DFT results

| compound | space group | case | measured | method | remark | result |
|---|---|---|---|---|---|---|
| ordered SnS1.5Se0.5 | P3m1, No. 156 | on the lattice of W2S3Se | - | r2SCAN+D3(BJ) | - | average nearest-neighbor distance ⟨dNN⟩ 2.530 Å; Sn-site bond length averaged over the 6 nearest neighbours 2.552 Å |
| PtGeO2 | P4mm | - | - | rev-vdW-DF2 | without LO-TO splitting | maximum zone-center phonon frequency (no LO-TO splitting) 599 cm-1 |
| Ta3NbRu4 | Pmmm | at 3 GPa | - | r2SCAN | - | DOS within ~0.2 eV of EF 0.789 states/eV per atom |
| GaAlIn2O6 | Cm, No. 8 | -3% biaxial strain in the (100) plane | - | HSE06@PBE | - | calculated direct band gap 3.975 eV |
| SrCd2As2 | P-3m1 | - | - | MACE-MPA-0 (machine-learned potential) | - | average volume per atom 26.5 Å³ per atom |
| CaSrO2 | P4/mmm | - | - | PBEsol | doubtful: the cell is unstable against strain in DFT | C11 255.2 GPa; C12 96.16 GPa; C13 -23.50 GPa; C33 128.0 GPa; C44 -28.56 GPa |
| In2CuSbS2 | I-4m2, No. 119 | - | - | PBE0 | - | calculated VBM–CBM gap 1.02 eV |
| Cd3S2Te | P3m1 | - | - | r2SCAN | - | average volume per atom 28.5 Å³ per atom |
| Bi2SeTe2 | - | nanosheet | - | r2SCAN | - | IP 5.71 eV |
| ordered CdSe0.5Te0.5 | R3m, No. 160 | +1% biaxial strain in the (0001) plane | - | PBE | without LO-TO splitting | maximum zone-center phonon frequency (no LO-TO splitting) 162 cm-1 |
| BaSnGe3O9 | P-6c2 | at 16 GPa | - | WC | - | electron band mass 0.44 m₀ |
| Nb2CN | Imma, No. 74 | - | - | PET-OMAD-S (machine-learned potential) | - | energy relative to the P4/nmm ordering -7.436 meV atom⁻¹ |
| Ti2SSe2Te | P3m1, No. 156 | +3% biaxial strain in the (0001) plane, other dimensions held | - | rev-vdW-DF2 | - | energy relative to the unstrained structure 15.63 meV atom⁻¹; direction-averaged in-plane stress σip (positive for tension) 3.579 GPa |
| Au3SbS3 | R3c | - | - | LDA | doubtful: it includes the strain energy of another functional's geometry | ΔEf -0.16 eV atom⁻¹ |
| IrO2 | P42/mnm | - | - | PBE | - | DOS within ~0.2 eV of EF 0.482 states/eV per atom |
| ordered AlP0.5As0.5 | P3m1, No. 156 | +0.75% biaxial strain in the (0001) plane | - | PBEsol | without LO-TO splitting | maximum zone-center phonon frequency (no LO-TO splitting) 454 cm-1 |
| MnCaO3 | Pm-3m, No. 221 | at 2.5 GPa | MnCaO3 (perovskite, Pnma) at ambient pressure: ordered moment = 2.6 μB (for Mn, neutron diffraction) | PBEsol | - | maximum spin magnetic moment on a single atom 2.157 μB |
| MnHoBO4 | Pmc21, No. 26 | - | - | PBE+U | - | average volume per atom 12.2 Å³ per atom |
| Fe3GaO6 | R3, No. 146 | on the lattice of InFe3O6 | - | PBEsol | - | maximum spin magnetic moment on a single atom 3.593 μB |
| 2H-AlAuO2 | P63/mmc, No. 194 | - | - | AM05 | doubtful: it includes the strain energy of another functional's geometry | relative total energy (R-3m phase taken as zero) 0.21 meV atom⁻¹ |
| WTeMoO9 | P-3m1, No. 164 | P-3m1 order with 0% unlike pairs | - | r2SCAN | doubtful: it includes the strain energy of another functional's geometry | energy relative to the P3m1 ordering -0.703 meV atom⁻¹ |
| Hf2ZrV2O10 | R3m | - | - | PET-OMat-S (machine-learned potential) | - | C44 169.7 GPa; Hill-averaged Poisson ratio 0.301; longitudinal sound velocity vl (polycrystalline) 7.167 km/s; polycrystalline shear wave velocity 3.822 km/s; θD from elastic constants 583.9 K |
| ScIn2GaN4 | Cm | - | - | r2SCAN | doubtful: it includes the strain energy of another functional's geometry | ΔEf -0.66 eV atom⁻¹ |
| Ag5NiSn2 | Pmm2 | -1% uniaxial strain along [100] | - | LDA | doubtful | energy relative to the unstrained structure 0.555 meV atom⁻¹ |
| SnSi5C6 | P3m1, No. 156 | - | - | PBE | - | average volume per atom 11.4 Å³ per atom |
| GaPO4 | I-4, No. 82 | +3.6% uniaxial strain along [110] | unstrained GaPO4 (P3121): band gap = 7.1 eV | HSE06@PBE | - | calculated direct band gap 6.957 eV |
| Zn3Sr2BaO6 | C2, No. 5 | - | - | MACE-MPA-0 (machine-learned potential) | - | lowest optical-branch frequency at the BZ center (negative for an imaginary mode) 60.63 cm-1 |
| ZrGeO4 | P4/nbm, No. 125 | - | - | MS2 | - | electron band mass 1.03 m₀ |
| GeSSe | - | nanosheet, -1% biaxial strain in its plane | - | MACE-MPA-0 (machine-learned potential) | without LO-TO splitting | maximum zone-center phonon frequency (no LO-TO splitting) 311 cm-1 |
| TiRbCsCl6 | F-43m, No. 216 | - | - | PBE | - | Hill shear modulus 4.79 GPa; Hill-averaged Young's modulus 12.34 GPa; C11 14.67 GPa; C12 7.23 GPa; C44 5.67 GPa |
| Zr2YKO6 | Amm2, No. 38 | - | - | PBEsol | - | ΔEf -3.24 eV atom⁻¹ |
| ZrSi3O8 | C222, No. 21 | - | - | SevenNet-l3i5+D3(BJ) (machine-learned potential) | - | ΔEf -2.66 eV atom⁻¹ |